Within HSE06 with spin-orbit coupling, LaBiOS2 (P4/nmm, no. 129) is found to have a computed bandgap of 0.66 eV. In experiments on it, the band gap is 1.1 eV (layered BiS2-type, ceramic, 300 K, ultraviolet photoemission). Within r²SCAN, VCrGaN (Pnma, no. 62) is found to have a K_0 of 157 GPa. Within r2SCAN+DMFT at 600 K with a fixed double counting, paramagnetic, Ti7TaFe8 (Pm-3m, no. 221) (double counting: fixed, bands: r2scan, kelvin: 600) is found to have a band gap of the paramagnetic state from DMFT of 0.0 eV, a m*/m_DFT from DMFT of 1.28, a DMFT electronic specific heat coefficient per formula unit of 24.1 mJ/(mol K²), a largest long-lived local moment along one axis in paramagnetic DMFT of 0.14 Bohr magnetons and a largest equal-time local moment ⟨m_z²⟩^(1/2) from dynamical mean-field theory (DMFT) of 1.59 Bohr magnetons. Within r²SCAN, ZrNbAl (I4_1md, no. 109) is found to have a ρ of 6.26 g cm⁻³, a formation energy ΔE_cp relative to the most competing phases of 29 meV per atom, an atomization energy per atom of 5.59 eV per atom and a N(E_F) of 0.95 per eV per atom. PdTiF6 (Fm-3m, no. 225) was studied in r²SCAN, where its largest atom-resolved magnetic moment equals 1.46 Bohr magnetons, its spontaneous magnetization equals 0.00 T and its min(E_non-FM) − E_FM equals -18 meV per magnetic atom. Th2FeC2 (I4/mmm) (double counting: fixed, bands: pbesol, kelvin: 600) was studied in PBEsol+DMFT at 600 K with a fixed double counting, where its share of the density of states projected onto magnetic ions at the poorer gap edge in dynamical mean-field theory (0 if there is no gap or a wide band sets it) equals 0.00 %. HgSnAs2 (I-42d) was studied in r²SCAN, where its modulus of elasticity in shear equals 26 GPa and its Young modulus equals 66 GPa. Within r²SCAN, strontium sulfate (SrSO4) (I-42m, no. 121) is found to have a formation energy per atom of -2.40 eV per atom. When SrSO4 (Pnma) is measured, the formation enthalpy is -1453.1 kJ/mol (298 K). Mg3Ni3Rh8Ga2 (Pm-3m) (u: 1.0, j: 0.1, double counting: fixed, kelvin: 600) was studied in PBEsol+DMFT at 600 K with U = 1 eV, J = 0.1 eV and a fixed double counting, where its share of the density of states projected onto magnetic ions at the poorer gap edge in dynamical mean-field theory (0 if there is no gap or a wide band sets it) equals 0.00 %. Within r²SCAN, TaRe3Co8B4 (Pm) is found to have a computed bandgap of 0.00 eV. Within GGA-PBEsol, Mn3N (P-6m2, no. 187) (remark: the magnetic order is undecided) is found to have a largest atom-resolved magnetic moment of 0.91 Bohr magnetons, a spontaneous magnetization of 0.00 T, a magnitude of the spin polarisation P at the Fermi energy of 0.00 % and a min(E_non-FM) − E_FM of -2 meV per magnetic atom. CuFeRh2O5 (P6_3/mmc, no. 194) was studied in r2SCAN+U, where its formation energy per atom equals -1.10 eV per atom. LiSnPS (Pca2_1, no. 29) was studied in r²SCAN, where its total magnetic moment per atom equals 0.00 μB per atom. Ca3TiO5 (P2_1/c, no. 14) (non-spin-polarized) was studied in r²SCAN, where its formation energy per atom equals -3.29 eV per atom. ScZr2N3I2 (R3m, no. 160) was studied in r2SCAN+rVV10, where its total magnetic moment per atom equals 0.00 μB per atom. MgMo2Se7 (P2_1/c, no. 14) was studied in r2SCAN+rVV10, where its total magnetic moment per atom equals 0.00 μB per atom.